DFT results

ordered InTe0.5S0.5, two-dimensional crystal by LAK (remark: doubtful) -> EA 3.85 eV
ordered Si0.25Ge0.75 (P3m1, No. 156), (11-20) facet, 4.0 Å film with H-terminated surfaces by DFT (r2SCAN) -> EA 2.73 eV
TlBS3 (P21/c), (010) surface, 5.9 Å film by HSE06@PBE -> EA 2.25 eV
Cu3In2AlO6 (C2/m), (010) surface, 14.4 Å film by DFT (LDA) -> EA 4.38 eV
IGZO (R3m, No. 160), (11-20) facet, 4.9 Å thick by DFT (LDA) -> EA 4.92 eV
2H-WSSe (P6_3mc, No. 186), two-dimensional crystal, layer number N = 1 by PBE+D3(BJ) (remark: doubtful) -> EA 3.23 eV
half-Heusler TiPtGe (F-43m), (110) surface, 4.2 Å film by DFT (PBE) -> EA 4.14 eV
Ge3SSeTe (Cm, No. 8), (010) facet, 10.0 Å thick by DFT (PBE) -> EA 4.25 eV
diamond-cubic Ge (Fd-3m), (001) surface, 15.6 Å film, hydrogen-capped by DFT (PBEsol) -> EA 3.79 eV
high-temperature clinoenstatite (magnesium metasilicate) (C2/c, No. 15), (001) facet, 7.4 Å thick by PBE+D3 -> EA 2.67 eV
Mg4PBr5 (P-62m, No. 189), (10-10) facet, 13.6 Å thick by PBE0@PBE -> EA 2.67 eV
gallium(II) sulfide, two-dimensional crystal by PW91 -> EA 4.00 eV
Mo2WS3Se3 (Cm, No. 8), two-dimensional crystal, N = 2 layers by r2SCAN+rVV10 (remark: doubtful) -> EA 3.62 eV
GaAlNAs (P3m1), (11-20) surface, 5.4 Å film by LDA+SOC -> EA 4.86 eV
ZnHg4CdSe6 (Cm, No. 8), (010) facet, 12.8 Å thick by DFT (PBEsol) -> EA 4.91 eV
alpha-SnSe (Pnma), sheet, 3 layers by DFT (PBE) -> EA 3.52 eV [experiment: SnSe (orthorhombic (GeS-type, Pnma)): electron affinity 4.03 eV ((100) face, photoemission plus optical absorption)]